Calculated properties

## monoclinic SrCa₅S₆ (#12), substitutional As impurity at the S site (site 2 of 2), substituted fraction x = 1/24
hybrid DFT (HSE06) results
theoretical widest gap near the Fermi level: 1.635 eV
theoretical gap between filled and empty levels: 1.148 eV
net spin moment of the cell: 1 μB
largest spin moment on one atom: 0.569 μB

## monoclinic Sn₂ZrF₈ (#12), two-dimensional crystal, 2L
rVV10 results
mean distance to the nearest neighbour: 2.079 Å
height between the outermost atoms: 8.001 Å
mean spacing of the layers: 4.960 Å

## MgLaPd2Zn (I-4m2), neutral Zn-on-Pd antisite, 25-atom cell
DFT (PBEsol) results
density of states within about 0.4 eV of the Fermi level: 0.525 states/eV per atom

## orthorhombic RbNa₂AuO₂ (#58)
hybrid DFT (HSE06) results
volume: 19.2 Å³/atom
measured: volume 18.90 Å³/atom (diffraction)

## Sn3C5 (P-43m)
MACE-MPA-0 (machine-learned potential) results
formation energy: 1.06 eV/atom

## orthorhombic TiFePd₄ (#65)
PBEsol+DMFT results
largest lasting moment of a d shell in the paramagnet: 2.465 μB
largest instantaneous moment of a d shell: 2.681 μB

## monoclinic silicon monotelluride (SiTe) (#5), two-dimensional crystal, 3L
r2SCAN+D3(BJ) results
theoretical band gap: 0.63 eV
measured: bulk SiTe (amorphous): optical gap 1.24 eV (mobility edge to mobility edge transition, pump-probe reflectivity)

## orthorhombic RuCoAl₂ (#25), neutral Ru-site vacancy (next to 8 Al), 24-atom cell, μi = μi(pure element)
r2SCAN+SOC results
formation energy: 1.61 eV

## monoclinic Cs₃GaP₂ (#14)
hybrid DFT (HSE06) results
remark: doubtful: it includes the strain energy of another functional's geometry
formation energy: -0.47 eV/atom

## Ba3SrAu4 (Im-3m), neutral Sr vacancy, 32-atom cell, from the pure elements
OFR2 results
remark: doubtful: it includes the strain energy of another functional's geometry
formation energy: 1.41 eV

## W3Ni2N (P4132), P substituting for N, 1 in 4
DFT (LDA) results
remark: doubtful: it includes the strain energy of another functional's geometry
substitution energy: 4.23 eV

## monoclinic Mg₃YRhNi₇ (#8), substitutional Cd impurity at the Mg site (next to 1 Mg, 9 Ni, 3 Rh and 3 Y), substituted fraction x = 1/9
DFT (r2SCAN) results
substitution energy: 0.44 eV

## ilmenite-type zinc metastannate, substitutional Re impurity at the Zn site, substituted fraction x = 1/8
hybrid DFT (HSE06) results
substitution energy: 3.49 eV

## trigonal ordered NbMoS₁.₅Se₂.₅ (#156), substitutional Ta impurity at the Nb site (site 2 of 2), substituted fraction x = 1/6
hybrid DFT (HSE06) results
remark: doubtful: it includes the strain energy of another functional's geometry
substitution energy: 0.01 eV

## Ca2IrPdZn (Imm2), (100) surface, 4.2 Å film
optB88-vdW results
work function: 2.66 eV

## trigonal ZrTiSnS₆ (#156), substitutional Ta impurity at the Ti site, substituted fraction x = 1/4
TASK results
largest spin moment on one atom: 0.301 μB